First-principles data

Calculations on a 2D form of monoclinic Sb2SeTe2 (Pm) (2 layers) with HSE06@PBE yield a calculated energy gap of 0.6 eV. Experimentally, bulk Sb2SeTe2 (R-3m) has a band gap of 0.34 eV (296 K, optical transmission).
With DFT (LDA), we obtain for a 2D form of monoclinic ZrTi2SnS8 (P2) (2 layers) (remark: doubtful: the cells may differ in a second way, such as a distortion that only some of them made, so their differences needn't come from the stated change) a calculated energy gap of 0.2 eV.
Calculations on a sheet of epsilon-InSe (P-6m2) (2 layers) with HSE06@PBE yield a calculated energy gap of 1.7 eV. Experiment gives InSe (P-6m2) an optical gap of 1.9 eV (film, 2 layers, 300 K, photoluminescence).
With hybrid DFT (HSE06), we obtain for tetragonal HfGeSnSiO8 (I-4m2) a calculated energy gap of 2.5 eV.
With DFT (r2SCAN), we obtain for a sheet of Pb3SO6 (P21/m) (1 layer) a calculated energy gap of 3.2 eV.
With DFT (r2SCAN), we obtain for cubic TiCo2Hg (Fm-3m) a calculated energy gap of 0.0 eV.
Calculations on Mg3Hg3Se5S (Cm) with HSE06@PBE yield a calculated energy gap of 1.1 eV.
With DFT-PBE, we obtain for hexagonal LiZnSb (11-20) (P63mc) (6.5 Å film) a calculated energy gap of 0.3 eV.
With DFT-PBE, we obtain for cubic VNiSi (110) (F-43m) (7.7 Å film) (remark: doubtful: the gap is so narrow that the bands may be crossed or inverted) a calculated energy gap of 0.0 eV.
Calculations on a sheet of WSSe (P-3m1) (4 layers) with DFT-PBE yield a calculated energy gap of 0.8 eV. Experimentally, WSSe (P3m1) has an optical gap of 1.9 eV (film, 1 layer, 0 K, photoluminescence).
With hybrid DFT (HSE06), we obtain for 3R-YCuO2 a calculated energy gap of 3.9 eV. In the lab, YCuO2 (phase not stated) shows an optical gap of 3.5 eV.
Calculations on a 2D form of ordered Mo0.75W0.25PBr with hybrid DFT (HSE06) yield a calculated energy gap of 0.8 eV.
With DFT-PBEsol, we obtain for a slab model of the (110) surface of PtCdPb (about 9 Å thick, with Hg for the outermost Cd) a calculated energy gap of 0.0 eV.
With DFT (LDA), we obtain for tetragonal ordered PbS0.8Se0.2 (100) (I4/mmm) (4.2 Å film) a calculated energy gap of 1.6 eV.
With hybrid DFT (HSE06), we obtain for rhombohedral B2NP (11-20) (R3m) (5.8 Å film) a calculated energy gap of 2.0 eV.
Calculations on tetragonal ordered Cs0.5Li0.5Br0.25Cl0.75 (P-4m2) with GW (G0W0 from PBEsol) yield a calculated energy gap of 6.9 eV.
Calculations on tetragonal Zr2PtZn (110) (P4mm) (9.5 Å film) with DFT-PBE yield a calculated energy gap of 0.0 eV.
With hybrid DFT (HSE06), we obtain for a 2D form of orthorhombic ordered Hf0.25Zr0.5Ti0.25S2 (Amm2) (2 layers) a calculated energy gap of 1.7 eV.
Calculations on 4H-ZnS with HSE06@PBE yield a calculated energy gap of 3.2 eV. As measured, it has a band gap of 3.85 eV (4H).
Calculations on tetragonal Na2HF (110) (P4/mmm) (4.7 Å film) with HSE06@PBE yield a calculated energy gap of 4.7 eV.
Calculations on rhombohedral HfTiC (11-20) (R3m) (4.8 Å film) with DFT-PBEsol yield a calculated energy gap of 0.0 eV.
With DFT (LDA), we obtain for the (100) surface of alpha-MgH2 (P42/mnm) (20.1 Å film) a calculated energy gap of 2.9 eV.
Calculations on the (010) surface of LaTaO4 (P2/c) (5.7 Å film) with PBE0@PBE yield a calculated energy gap of 7.1 eV.
With DFT-PBE, we obtain for YSc4Al2InN8 (Pm) a calculated energy gap of 0.8 eV.